At the DFT-PBEsol level, Cr2NiAu (P4/mmm) shows a bulk elastic modulus of 182 GPa.

At the PET-OMat-S (machine-learned potential) level, the Ta-Cu compound TaCu₂ (Cmcm, No. 63) shows a bulk elastic modulus of 162 GPa.

At the DFT-PBEsol level, LiIrPb2O6 (R3) shows a bulk elastic modulus of 64 GPa.

According to SevenNet-0 (machine-learned potential), Tl₂Cu₂HfSe₄ (thallium copper hafnium selenide) (C2/m, No. 12) has a bulk elastic modulus of 20 GPa.

According to DFT (r2SCAN), CdHg₂Zn₂S₅ (cadmium mercury zinc sulfide) (R3m, No. 160) has a bulk elastic modulus of 64 GPa.

At the MACE-MPA-0 (machine-learned potential) level, Ga₃Al₃N₄Sb₂ (P3m1, No. 156) shows a bulk elastic modulus of 70 GPa.

At the MACE-MPA-0 (machine-learned potential) level, Mn₃PtN (manganese platinum nitride) (P4̄m2, No. 115) (remark: doubtful) shows a bulk elastic modulus of 152 GPa.

According to PET-OMat-S (machine-learned potential), In₃AlAs₂Sb₂ (Amm2, No. 38) has a bulk elastic modulus of 45 GPa.

At the rVV10 level, Zr₂I₅F (Amm2, No. 38) shows a bulk elastic modulus of 15 GPa.

At the DFT-PBEsol level, NbNiAs (P-62m) shows a bulk elastic modulus of 206 GPa.

According to MACE-MPA-0 (machine-learned potential), cubic GeTiO₃ has a bulk elastic modulus of 157 GPa.

Experiment gives CuGaS2 (I-42d) a bulk modulus of 96 GPa. At the SevenNet-0 (machine-learned potential) level, CuGaS2 (Ima2) shows a bulk elastic modulus of 67 GPa.

At the PET-OMAD-S (machine-learned potential) level, Pb₂ZnSnS₄ (lead zinc tin sulfide) (R3̄m, No. 166) shows a bulk elastic modulus of 62 GPa.

At the MACE-MPA-0 (machine-learned potential) level, Ti₂ScN (titanium scandium nitride) (R3̄m, No. 166) (fixed Ti₂GaN cell) shows a bulk elastic modulus of 224 GPa.

At the PET-OMat-S (machine-learned potential) level, Y3Sb2Bi (P-3m1) shows a bulk elastic modulus of 55 GPa.

When LaF3 (P-3c1) is measured, the bulk modulus is 100 GPa. At the DFT (r2SCAN) level, LaF₃ (lanthanum trifluoride) (P6₃/m, No. 176) shows a bulk elastic modulus of 54 GPa.

According to hybrid DFT (HSE06), K3ClBr2 (P-3m1) has a bulk elastic modulus of 15 GPa.

At the PET-OMat-S (machine-learned potential) level, the Ta-Mo compound Ta₇Mo (C2/m, No. 12) shows a bulk elastic modulus of 193 GPa.

At the DFT-PBEsol level, TiSiP (P4/nmm, No. 129) shows a bulk elastic modulus of 150 GPa.

At the PET-OMat-S (machine-learned potential) level, the Ta-W-Ru compound Ta₅W₄Ru (P4/mmm, No. 123) shows a bulk elastic modulus of 240 GPa.

According to PET-OMAD-S (machine-learned potential), Zr₂RuPt₃Si₄ (zirconium ruthenium platinum silicide) (P4̄m2, No. 115) has a bulk elastic modulus of 185 GPa.

Measurements on P3N5 (Imm2) find a bulk modulus of 116 GPa (powder, synchrotron XRD in a diamond anvil cell to 32.6 GPa). At the DFT-PBEsol level, alpha-triphosphorus pentanitride (C2/c, No. 15) shows a bulk elastic modulus of 139 GPa.

At the DFT-PBEsol level, Hg₆SSe₂Te₃ (Pmm2, No. 25) (fixed Cd₆SSe₂Te₃ cell) shows a bulk elastic modulus of 52 GPa.

At the hybrid DFT (HSE06) level, SrBiFeSnO₆ (R3, No. 146) (remark: not the ground state) shows a bulk elastic modulus of 140 GPa.

At the PET-MAD-S 1.6 (machine-learned potential) level, CaLi₄P₂ (calcium lithium phosphide) (R3̄m, No. 166) shows a bulk elastic modulus of 45 GPa.

According to PET-OMat-S (machine-learned potential), the Mn-Fe compound Mn₅Fe (Cmmm, No. 65) has a bulk elastic modulus of 154 GPa.

According to MACE-MPA-0 (machine-learned potential), ZrPd₃Ge₄ (zirconium palladium germanide) (Pm, No. 6) (remark: doubtful: it relaxed to a cell whose proportions differ from the given one's by over 8%) has a bulk elastic modulus of 108 GPa.

At the PET-OMat-S (machine-learned potential) level, the Li-Ti-Pt compound LiTiPt₆ (P4/mmm, No. 123) shows a bulk elastic modulus of 200 GPa.

According to DFT-PBEsol, the Zr-Ru-Co-Ga compound ZrRuCoGa (F4̄3m, No. 216) has a bulk elastic modulus of 200 GPa.

According to PET-OMat-S (machine-learned potential), Hf₃ZrBi₂P₂ (hafnium zirconium bismuth phosphide) (P3m1, No. 156) has a bulk elastic modulus of 111 GPa.

At the MACE-MPA-0 (machine-learned potential) level, Lu₃GeS₂ (C2/c, No. 15) shows a bulk elastic modulus of 87 GPa.

According to hybrid DFT (HSE06), the Ta-Pd-In compound TaPd₂In (P4/mmm, No. 123) (remark: doubtful: the cell is unstable against strain in DFT) has a bulk elastic modulus of 151 GPa.